Calculated properties

[HISS] ZnAl4As4S (R3m), biaxial ε_∥ = +1.6%, (0001) plane: calculated smallest direct gap = 2.642 eV
[rMGGAC] MgHg3SSe2Te (Cm), -1.2% biaxial strain in the (100) plane: calculated smallest direct gap = 1.185 eV
[QSGW] gray Se: calculated smallest direct gap = 2.113 eV [lab value: smallest direct gap 1.95 eV (at an unstated temperature)]
[HSE06] ScGaAl2N4 (Cmmm), +1.5% uniaxial strain parallel to [100]: calculated smallest direct gap = 3.540 eV, elastic strain energy = 2.576 meV/atom, uniaxial stress (tension positive) = 5.788 GPa
[DD-r2SCANH] InGaAlSb3 (Imm2): calculated smallest direct gap = 0.891 eV
[r2SCAN50] NaSbSe2 (R-3m): calculated smallest direct gap = 3.241 eV [lab value: NaSbSe2 (Fm-3m): band gap 1.3 eV (298 K, approximate)]
[r²SCAN] chalcopyrite InGaP2 (I-42d): calculated smallest direct gap = 1.596 eV [lab value: Ga0.5In0.5P (alloy, F-43m): band gap 1.98 eV]
[HSE06+D3(BJ)] W2MoS5Te (Cm): calculated smallest direct gap = 1.899 eV, directionally averaged hole effective mass (harmonic mean) = 0.774 m_e
[RS-DDH] K2MgGeSe4 (I-42m), biaxial ε_∥ = +3.6%, (110) plane: calculated smallest direct gap = 3.436 eV
[OFR2] Rb2TeSOF4 (Cm): calculated smallest direct gap = 2.138 eV
[HSE06+D3(BJ)] LaH2I (R-3m), sheared by +4.5% between the [11-20] and [1-100] axes: calculated smallest direct gap = 3.264 eV, elastic strain energy = 5.085 meV/atom, shearing stress = 1.852 GPa
[HSE06] YVO4 (I4_1/amd), +1.5% strain along the [001] axis, no transverse cell relaxation: calculated smallest direct gap = 4.386 eV [lab value: unstrained YVO4 (I41/amd): optical gap 4.0 eV (absorption edge, approximate)]
[PBEsol0] Ga8PAs6Sb (R3m): calculated smallest direct gap = 1.040 eV
[sX-LDA] BSiPN4 (R3), biaxial ε_∥ = +4.5%, (10-10) plane: calculated smallest direct gap = 5.280 eV
[PBE0-1/3] GaGeTe (C2/m), +0.75% uniaxial strain parallel to [100]: calculated smallest direct gap = 1.722 eV
[HSE06] In4GaAs5 (Imm2), -2% uniaxial strain parallel to [100]: calculated smallest direct gap = 0.446 eV [lab value: In0.8Ga0.2As (alloy, zinc blende, F-43m): band gap 0.56 eV (film, 77 K, photoluminescence)]
[HSEsol+SOC] SrCaZrPbO6 (R3): calculated smallest direct gap = 4.069 eV
[WC] InAl3P2Sb2 (P-4m2): calculated smallest direct gap = 0.981 eV
[GW (G0W0 from HSE06)] orthorhombic LaScO3 (Pnma), biaxial ε_∥ = +1.6%, (001) plane: calculated smallest direct gap = 6.767 eV [lab value: unstrained LaScO3 (Pnma): band gap 6.0 eV (onset of optical conductivity)]
[HISS] Cs2LiTlCl6 (Fm-3m): calculated smallest direct gap = 3.421 eV
[HSE06+D3(BJ)] AsFCl2 (Cm), under an applied pressure of 3 GPa: calculated smallest direct gap = 4.738 eV
[DD-r2SCANH] SnGeSiO6 (P312), under biaxial strain of -4.5% in the (0001) plane, other dimensions fixed: calculated smallest direct gap = 7.599 eV
[HISS] Ga3B4P7 (I-4m2): calculated smallest direct gap = 1.466 eV
[DD-RSH-CAM] GaAlN2 (Pmmn), +3% shear strain between [010] and [001]: calculated smallest direct gap = 4.145 eV
[HSE06] rock-salt GaN, biaxial ε_∥ = -3%, (111) plane: calculated smallest direct gap = 4.711 eV, elastic strain energy = 35.32 meV/atom, mean in-plane stress (negative in compression) = -21.39 GPa [lab value: unstrained GaN (2H, P63mc): band gap 3.4 eV]
[revM11] In3Al3Sb2As4 (P3m1), under an applied pressure of 4 GPa: calculated smallest direct gap = 5.331 eV
[DD-r2SCANH] MgCN2 (R-3m), +0.5% uniaxial strain parallel to [0001]: calculated smallest direct gap = 7.264 eV
[SCAN] ZnP2 (I4_122): calculated smallest direct gap = 2.235 eV [lab value: ZnP2 (P43212): smallest direct gap 2.46 eV (at an unstated temperature)]
[AM05] Na2Mg2PSb (P4mm): calculated smallest direct gap = 0.807 eV
[r2SCAN+rVV10+SOC] In4AlAs2P3 (Imm2): calculated smallest direct gap = 0.909 eV
[r²SCAN] CsSrInI6 (P312): calculated smallest direct gap = 2.313 eV
[SOGGA] Mg5S2Se3 (Imm2): calculated smallest direct gap = 2.596 eV